hexagonal rhenium diboride (P6₃/mmc, #194), at 4 GPa by PET-MAD-S 1.6 (machine-learned potential) → V/N 9.0 Å3/atom; vs experimental value: ReB2 (P63/mmc) at ambient pressure: volume 9.08 Å³/atom (diffraction)
β-strontium cyanamide by PET-OMAD-S (machine-learned potential) → V/N 16.8 Å3/atom; vs experimental value: volume 17.12 Å³/atom (293 K, diffraction)
TaCoNiAl (P4mm, #99) by PBEsol → V/N 12.6 Å3/atom
Zr₂CN (P3̄m1, #164) by PET-OMat-S (machine-learned potential) → V/N 12.6 Å3/atom
AlB2-type TiB2 (P6/mmm), +1.2% uniaxial strain along [1-100] by PBEsol → V/N 8.4 Å3/atom; vs experimental value: unstrained TiB2 (P6/mmm): volume 8.59 Å³/atom (diffraction)
cubic antiperovskite Na₃OCl, (001) plane strained biaxially by +0.5% by r²SCAN → V/N 17.9 Å3/atom; vs experimental value: unstrained Na3OCl (Pm-3m): volume 18.18 Å³/atom (diffraction)
zinc-blende beryllium sulfide (F4̄3m, #216), at 6 GPa by PBEsol → V/N 13.4 Å3/atom
K2MgF4 (I4/mmm) by optB88-vdW → V/N 14.9 Å3/atom
CaAl2Si2-type BaMg₂As₂ by PET-MAD-S 1.6 (machine-learned potential) → V/N 27.1 Å3/atom
zinc-blende aluminum phosphide, (001) plane strained biaxially by +2% by PBEsol → V/N 20.8 Å3/atom
ordered Sn₀.₂₅Si₀.₇₅ (P3m1, #156), (0001) plane strained biaxially by +1% by GFN1-xTB (tight binding) → V/N 24.5 Å3/atom
L12 PdPt₃ by SevenNet-l3i5 (machine-learned potential) → V/N 15.6 Å3/atom
AlCu₂ (I4/mmm, #139) by PET-OMAD-S (machine-learned potential) → V/N 12.2 Å3/atom
Ca₂ZnN₂ (I4/mmm, #139), (001) plane strained biaxially by +1.6% by PBEsol → V/N 16.1 Å3/atom; vs experimental value: unstrained Ca2ZnN2 (I4/mmm): volume 16.26 Å³/atom (diffraction)
ordered GaP₀.₅As₀.₅ (P4̄m2, #115) by GFN1-xTB (tight binding) → V/N 23.2 Å3/atom
CaCu₂Si₂ (I4/mmm, #139) by PBE → V/N 16.5 Å3/atom; vs experimental value: volume 16.32 Å³/atom (diffraction)
rock-salt calcium selenide, ε_[001] = +3%, uniaxial by PBE → V/N 27.0 Å3/atom
defect chalcopyrite cadmium indium telluride by PET-OMAD-S (machine-learned potential) → V/N 34.4 Å3/atom; vs experimental value: volume 34.10 Å³/atom (diffraction)
face-centered cubic platinum, at 3 GPa by PBE → V/N 15.4 Å3/atom; vs experimental value: Pt (Fm-3m) at ambient pressure: volume 15.09 Å³/atom (diffraction)
rock-salt NaCl (Fm-3m), at 4 GPa by r²SCAN → V/N 19.6 Å3/atom; vs experimental value: NaCl (Fm-3m) at ambient pressure: volume 22.43 Å³/atom (298 K, diffraction)
O3-sodium cobalt oxide (R3̄m, #166) by PBEsol → V/N 9.3 Å3/atom
KTaS₃ (Pm3̄m, #221) by PBE → V/N 23.0 Å3/atom
ordered Cd₀.₅Hg₀.₅S (P3m1, #156), at 2 GPa by LDA → V/N 23.8 Å3/atom
ordered Ga₀.₇₅Al₀.₂₅N (I4̄2m, #121) by PET-OMAD-S (machine-learned potential) → V/N 11.2 Å3/atom
Ruddlesden-Popper strontium orthotitanate, (001) plane strained biaxially by -1% by rigid-ion Morse (force field) → V/N 13.7 Å3/atom; vs experimental value: unstrained Sr2TiO4 (I4/mmm): volume 13.58 Å³/atom (diffraction)
RbLaO₂ (R3̄m, #166), at 2.5 GPa by PET-OMAD-S (machine-learned potential) → V/N 18.6 Å3/atom; vs experimental value: RbLaO2 (R-3m) at ambient pressure: volume 19.82 Å³/atom (diffraction)
D022 titanium trialuminide by PBEsol → V/N 15.6 Å3/atom
ordered MoAs₀.₅Sb₀.₅ (P6̄m2, #187) by PBEsol → V/N 17.4 Å3/atom
rhombohedral Al4C3 (R-3m) by r²SCAN → V/N 11.4 Å3/atom; vs experimental value: volume 11.42 Å³/atom (diffraction)
RbO₃Br (R3m, #160), (0001) plane strained biaxially by +0.5% by r²SCAN → V/N 18.0 Å3/atom
rorisite (CaFCl) (P4/nmm, #129), at 2 GPa by PBEsol → V/N 16.1 Å3/atom; vs experimental value: CaFCl (P4/nmm) at ambient pressure: volume 17.23 Å³/atom (diffraction)
wurtzite aluminum antimonide by PBEsol+D3(BJ) → V/N 28.3 Å3/atom; vs experimental value: AlSb (F-43m): volume 28.86 Å³/atom (diffraction)